First-principles data

At the SevenNet-0 (machine-learned potential) level, the neutral point defect v_Ga (2-fold site) in CrGa3 (P4_2/mnm) (gallium-rich, 32 atoms/cell) shows an E_form of 0.87 eV.
At the HSEsol level, a slab model of the (001) surface of CrAl12 (~8 Å thick) (remark: doubtful) shows an E_vac − E_F of 4.08 eV.
At the r2SCAN+SOC level, a (001) slab of TaPt (Pmma) (19.9 Å thin film) shows a surface energy per unit area of 2.48 J/m².
According to LDA, InGa3Al2N6 (P31m) has a calculated band gap of 2.15 eV.
At the MACE-MPA-0 (machine-learned potential) level, BaCa3Pd2O6 (C2) shows a ΔE_f of -2.14 eV per atom.
At the HSE06 level, a (010) slab of GeSi5 (P2_1/m) (7.7 Å thick hydrogen-passivated film) shows a calculated minimum direct band gap of 1.819 eV and a surface energy γ relative to the bulk crystal and gas-phase H2 of 0.130 J/m².
According to PBEsol, the neutral point defect v_Hf in Mg2Hf2Ti (I4/mmm) (periodic cell with 25 atoms) has a N(E) within ~0.4 eV of E_F of 0.818 states/eV per atom.
According to r2SCAN+D3(BJ), the neutral point defect O_i in La2Ir4CuSi3 (P-4m2) (30 atoms per supercell, pure elements as reference) has an E_form of -2.25 eV.
According to OFR2, the point defect Ta_Zr (site 3 of 3) in ScZr5Ru4 (P4/mmm) (substituted fraction x = 1/20) (remark: doubtful: it includes the strain energy of another functional's geometry) has a substitutional energy of 0.65 eV.
According to LDA, the (100) surface of MgSnN2 (Pna21) (8.9 Å film) has an electron affinity χ of 4.43 eV.
At the r2SCAN0 level, AsP3 (R3) shows a calculated width of the largest electronic gap close to E_F of 2.553 eV and a calculated E_gap (HOMO-LUMO) of 2.553 eV.
According to HSEsol, BaRh3Ge2 (P6/mmm) has a volume of 17.6 A^3/atom.
According to r2SCAN+D3(BJ)-ATM, BaIrSbO6 (P312) has a largest atomic spin magnetic moment of 0.979 μ_B.
At the r2SCAN level, HfZr3Pd4Ge4 (Pm) shows a bulk modulus K of 162 GPa.
According to r2SCAN+D3(BJ), a 2D slab of alpha-triniobium octabromide (thickness 1 layer) has a cleavage energy of 0.29 J/m².
At the r2SCAN level, a (100) slab of Cs2PdH4 (P4_2/mnm) (15.3 Å thin film) shows a calculated band gap of 3.01 eV.
At the AM05 level, the point defect As_Se (site 2 of 9) in a sheet of HfSn4SSe9 (substituted fraction x = 1/18) (remark: doubtful) shows a cell spin magnetic moment of 0.333 μ_B and a largest atomic spin magnetic moment of 0.168 μ_B.
According to HSE06, a (110) slab of ScHfAu4 (P4/mmm) (5.0 Å thin film) (remark: doubtful: it includes the strain energy of another functional's geometry) has a surface energy per unit area of 1.23 J/m².
At the HSE06 level, the point defect O_N (site 1 of 2) in Mn4ZnN3 (P6_3/mmc) (doped with 5.56% oxygen) shows a cell spin magnetic moment of 95.2 μ_B and a largest atomic spin magnetic moment of 3.893 μ_B.
At the PBEsol level, PbInGaO4 (Imma) shows a directionally averaged hole effective mass (harmonic mean) of 0.848 m₀.
Experiment gives undoped GeO2 (rutile, P42/mnm) a band gap of 4.6 eV (single crystal, spectroscopic ellipsometry). According to PBE0@PBE, the neutral point defect v_Ge in alpha-cristobalite germanium dioxide (P4_12_12) (periodic cell with 24 atoms) has a calculated width of the largest electronic gap close to E_F of 3.596 eV, a calculated E_gap (HOMO-LUMO) of 3.596 eV, a cell spin magnetic moment of 4 μ_B and a largest atomic spin magnetic moment of 0.599 μ_B.
According to HSE06, Y2ScAg3S6 (P31m) has a calculated band gap of 2.99 eV.
According to PET-OMat-S (machine-learned potential), TaNiGa (P-6m2) has a C44 of 80.35 GPa, a ν_H of 0.291, a v_L (polycrystal) of 4.939 km s⁻¹, a polycrystalline transverse sound velocity of 2.680 km s⁻¹ and a Debye temperature from elastic constants of 366.0 K.
When In2Te3 (R-3m) is measured, a = 4.27, c = 29.65 Å (tetradymite type, high-pressure phase). At the r2SCAN+D3(BJ) level, Bi2Te3-type In2Te3 (R-3m) shows a lattice parameter along the a axis of 4.268 Å and a lattice parameter c of 29.34 Å.
At the PET-OMat-S (machine-learned potential) level, molybdenum-site vanadium in Mo2CSi (P-6m2) (substituted fraction x = 1/18) shows a substitutional energy of -0.31 eV.
At the r2SCAN+rVV10 level, Rh2NiGa3 (P4/mmm) shows a N(E) within ~0.4 eV of E_F of 0.421 states/eV per atom.
At the LDA level, the (110) surface of Ba2IrO6 (Fm-3m) (11.4 Å film) shows a N(E) within ~0.2 eV of E_F of 0.709 states/eV per atom.
At the rev-vdW-DF2 level, Au substituting for Pt (site 2 of 5) in Pt12GaSn3 (P4/mmm) (1 in 24) (remark: doubtful: it includes the strain energy of another functional's geometry) shows a substitutional energy of 0.59 eV.
At the PBEsol level, the neutral point defect Fe_S in eldfellite (NaFeS2O8) (36 atoms per supercell, pure elements as reference) (remark: not the ground state) shows an E_form of 2.98 eV.
According to TM, Bi substituting for Sn in Pb2SnSe2Te (P3m1) (1 in 4) (remark: doubtful: it includes the strain energy of another functional's geometry) has a substitutional energy of 0.61 eV.
According to PBEsol, Ba2Sr2Zn (Fmmm) has a N(E) within ~0.4 eV of E_F of 1.179 states/eV per atom.
According to PET-OMat-S (machine-learned potential), a neutral Mn-on-Bi antisite (site 2 of 2) in MnBi2GeS6 (R3) (30-atom cell, from the pure elements) (remark: not the ground state) has an E_form of 0.05 eV.